Calculated properties

TiV2MoO6 (R3), +2.4% biaxial strain in the (11-20) plane, other dimensions held; PET-OMat-S (machine-learned potential) (remark: without LO-TO splitting); highest zone-center phonon: 602 cm-1
Cd3HgS3Se (Pm); vdW-DF3-opt2; calculated band gap: 0.21 eV
LiF2 (P-1); r2SCAN; static dielectric constant: 6.1
vanadium monoboride (VB) (No. 62); HISS; calculated band gap: 0.00 eV [experiment: VB (Cmcm): band gap 0 eV (metallic, no gap)]
Al2Si2O7 (C2/m); HSE06+BSE; binding energy of the lowest direct exciton: 0.734 eV; energy of the lowest bright exciton: 6.631 eV; refractive index at 589 nm with excitons: 1.720 [experiment: Al2Si2O7 (high-pressure phase): refractive index 1.757 (at 589 nm, mean index, synthesised above about 100 kbar, possible OH content)]
ordered CuAlSe<sub>0.5</sub>S<sub>0.5</sub>Te (No. 5); r2SCAN (remark: without LO-TO splitting); highest zone-center phonon: 383 cm-1
Be2Si2P3As (C2); PBEsol (remark: doubtful); mean electronic relative permittivity: 10.05; long-wavelength refractive index (mean over directions): 3.170
MgPtIn (No. 216); SOGGA; bulk modulus: 96 GPa
Na2Li2Zn2SeS3 (Cm); PBEsol (remark: doubtful); hole mass (harmonic mean over directions): 0.675 m_e
CaCoOS (No. 36), +3% shear deformation between [010] and [100]; r2SCAN; highest zone-centre vibration of the computed cell: 646.1 cm⁻¹; largest spin moment on one atom: 2.253 μB; energy relative to the unstrained cell: 1.834 meV/atom; shear stress: 1.178 GPa [experiment: unstrained CaCoOS (P63mc): ordered moment 2.72 μB (for Co, 8 K, neutron powder diffraction)]
cubic potassium metatantalate, -1.2% uniaxial deformation along [001]; PBEsol; volume: 12.6 Å³/atom [experiment: unstrained KTaO3 (Pm-3m): volume 12.69 Å³/atom (298 K, diffraction)]
ordered In<sub>0.2</sub>Al<sub>0.8</sub>P<sub>0.8</sub>Sb<sub>0.2</sub> (No. 160), -3% uniaxial deformation along [11-20]; PET-OMat-S (machine-learned potential) (remark: without LO-TO splitting); highest zone-center phonon: 443 cm-1
FrNa<sub>2</sub>AsS<sub>4</sub> (No. 121), (100) plane strained biaxially by +0.75%; SCAN; energy relative to the unstrained cell: 0.357 meV/atom; mean in-plane stress, positive in tension: 0.288 GPa
ordered Hg<sub>0.4</sub>Cd<sub>0.6</sub>S<sub>0.8</sub>Se<sub>0.2</sub> (No. 160), (0001) plane strained biaxially by +2%; PET-OMat-S (machine-learned potential) (remark: without LO-TO splitting); highest zone-center phonon: 267 cm-1
parascandolaite (potassium trifluoromagnesate), +2.25% shear deformation between [001] and [110]; PBEsol (remark: without LO-TO splitting); highest zone-center phonon: 472 cm-1 [experiment: unstrained KMgF3 (cubic perovskite, Pm-3m): highest zone-centre phonon 498 cm⁻¹ (highest of three infrared-active f1u modes, infrared absorption)]
Y<sub>4</sub>Cu<sub>2</sub>LiAgC<sub>2</sub> (No. 139); PBEsol; density of states within about 0.4 eV of the Fermi level: 0.740 states/eV per atom; shear modulus (Hill average): 42.70 GPa; Young's modulus (Hill average): 110.9 GPa; highest zone-centre vibration of the computed cell: 718.2 cm⁻¹; energy of mixing from Y2CuAgC and Y2CuLiC in the P4/mmm structure: -5.251 meV/atom; Poisson's ratio (Hill average): 0.299
BaCd<sub>2</sub> (No. 227); PBEsol (remark: without LO-TO splitting); highest zone-center phonon: 115 cm-1
ordered Sc<sub>1.5</sub>Ga<sub>0.5</sub>YN<sub>3</sub> (No. 156); TM; calculated band gap: 1.23 eV
3R-copper indium oxide; MACE-MPA-0+D3(BJ) (machine-learned potential); volume: 14.0 Å³/atom [experiment: volume 13.60 Å³/atom (diffraction)]
GaAl<sub>2</sub>P<sub>2</sub>As (No. 119), +3% uniaxial deformation along [110]; r2SCAN; lattice constant a: 3.955 Å; lattice constant c: 16.44 Å; density: 3.368 g/cm³; mean distance to the nearest neighbour: 2.395 Å; shortest distance from P to its first shell of neighbours: 2.384 Å; longest distance from P to its first shell of neighbours: 2.391 Å
gamma-InSe (R3m), -3% biaxial strain in the (0001) plane; r²SCAN+D3(BJ) (remark: without LO-TO splitting); highest zone-center phonon: 241 cm-1 [experiment: unstrained InSe (γ (3R), R3m): highest zone-centre phonon 225 cm⁻¹ (single crystal, A1 nonpolar mode, Raman scattering)]
CrAl<sub>2</sub>Ga<sub>2</sub> (No. 69); SevenNet-0 (machine-learned potential); shear modulus (Hill average): 44.28 GPa; Young's modulus (Hill average): 116.9 GPa; highest zone-centre vibration of the computed cell: 426.3 cm⁻¹; Poisson's ratio (Hill average): 0.320; longitudinal speed of sound in a polycrystal: 6.064 km/s; transverse speed of sound in a polycrystal: 3.117 km/s
CoPdPt2N (P4/mmm), on the lattice of CoPdNi2N; PBEsol; density of states within about 0.2 eV of the Fermi level: 1.087 states/eV per atom; spin polarisation near the Fermi level: -40.43 %; largest spin moment on one atom: 1.182 μB
dizirconium silicide (Zr<sub>2</sub>Si) (No. 140); LDA; volume: 18.5 Å³/atom [experiment: volume 19.29 Å³/atom (diffraction)]